DFT results

## Sn3AsO4F3 [R3], on the lattice of Sn3PO4F3
DFT (PBEsol) results
remark: without LO-TO splitting
highest-frequency Γ mode without LO–TO splitting: 812 cm^-1

## Nb2GaAl3 [R-3m], at 3 GPa
DFT (PBEsol) results
remark: without LO-TO splitting
highest-frequency Γ mode without LO–TO splitting: 557 cm^-1

## rhombohedral Ga2NAs [R3m, #160]
PET-OMAD-S (machine-learned potential) results
remark: without LO-TO splitting
highest-frequency Γ mode without LO–TO splitting: 544 cm^-1

## ZnAgCu [I4mm]
DFT (PBEsol) results
remark: without LO-TO splitting
highest-frequency Γ mode without LO–TO splitting: 191 cm^-1

## Sc3PS2 [Immm]
DFT (r2SCAN) results
remark: without LO-TO splitting
highest-frequency Γ mode without LO–TO splitting: 361 cm^-1

## BaMg2P2 [P-3m1]
DFT (r2SCAN) results
remark: without LO-TO splitting
highest-frequency Γ mode without LO–TO splitting: 313 cm^-1

## gamma-CuTi, [100], [001] shear strain component = +3%
DFT (r2SCAN) results
remark: without LO-TO splitting
highest-frequency Γ mode without LO–TO splitting: 314 cm^-1

## tetragonal Ag2RuSc3 [P4/mmm, #123]
PET-OMat-S (machine-learned potential) results
remark: without LO-TO splitting
highest-frequency Γ mode without LO–TO splitting: 285 cm^-1

## tetragonal AuAgBeGeS4 [I-4, #82]
PET-MAD-S 1.6 (machine-learned potential) results
remark: without LO-TO splitting
highest-frequency Γ mode without LO–TO splitting: 558 cm^-1

## InAlSb2 [P3m1]
DFT (PBEsol) results
remark: without LO-TO splitting
highest-frequency Γ mode without LO–TO splitting: 305 cm^-1

## tetragonal InCuNi2 [P4/mmm, #123]
DFT (r2SCAN) results
remark: without LO-TO splitting
highest-frequency Γ mode without LO–TO splitting: 249 cm^-1

## monoclinic InSe (indium(II) selenide) [C2/m, #12], -4.5% uniaxial deformation along [001]
r²SCAN+D3(BJ) results
remark: doubtful: it relaxed to a cell whose proportions differ from the given one's by over 8%; without LO-TO splitting
highest-frequency Γ mode without LO–TO splitting: 219 cm^-1
experiment: unstrained InSe (γ (3R), R3m): highest zone-centre phonon 225 cm⁻¹ (single crystal, A1 nonpolar mode, Raman scattering)

## cubic Zr3MgN [Pm-3m, #221]
hybrid DFT (HSE06) results
remark: without LO-TO splitting
highest-frequency Γ mode without LO–TO splitting: 537 cm^-1

## tetragonal Mg2SrPAs [I4mm, #107]
PET-OMAD-S (machine-learned potential) results
remark: without LO-TO splitting
highest-frequency Γ mode without LO–TO splitting: 332 cm^-1

## tetragonal CdRb2F4 [I4/mmm, #139]
SevenNet-0 (machine-learned potential) results
remark: without LO-TO splitting
highest-frequency Γ mode without LO–TO splitting: 365 cm^-1

## tetragonal NiSc2Mg2 [I4/mmm, #139], biaxial ε∥ = -2%, (001) plane
MACE-MPA-0 (machine-learned potential) results
remark: without LO-TO splitting
highest-frequency Γ mode without LO–TO splitting: 237 cm^-1

## PbTiF6 [Fm-3m], on the lattice of CaTiF6
hybrid DFT (HSE06) results
remark: without LO-TO splitting
highest-frequency Γ mode without LO–TO splitting: 741 cm^-1

## tetragonal Hg2NiRh [P4/mmm, #123]
MACE-MPA-0 (machine-learned potential) results
remark: doubtful: it relaxed to a cell whose proportions differ from the given one's by over 8%; without LO-TO splitting
highest-frequency Γ mode without LO–TO splitting: 166 cm^-1

## orthorhombic Cl (elemental chlorine) [Fmmm, #69], at 2 GPa
DFT-LDA results
remark: without LO-TO splitting
highest-frequency Γ mode without LO–TO splitting: 435 cm^-1
experiment: Cl (Cmce) at ambient pressure: highest zone-centre phonon 540 cm⁻¹ (15 K, Raman spectroscopy)

## tetragonal B3N2P [I-4m2, #119]
GFN1-xTB (tight binding) results
remark: without LO-TO splitting
highest-frequency Γ mode without LO–TO splitting: 989 cm^-1

## trigonal Si4CGe3 [P3m1, #156]
PET-OMAD-S (machine-learned potential) results
remark: without LO-TO splitting
highest-frequency Γ mode without LO–TO splitting: 710 cm^-1

## orthorhombic CaBa2Na3P2As [Amm2, #38]
DFT (PBEsol) results
remark: without LO-TO splitting
highest-frequency Γ mode without LO–TO splitting: 226 cm^-1

## tetragonal MgIr3V2 [P4/mmm, #123]
DFT (PBEsol) results
remark: without LO-TO splitting
highest-frequency Γ mode without LO–TO splitting: 311 cm^-1

## monoclinic AlZnAgS3 [Cm, #8]
DFT (r2SCAN) results
remark: without LO-TO splitting
highest-frequency Γ mode without LO–TO splitting: 479 cm^-1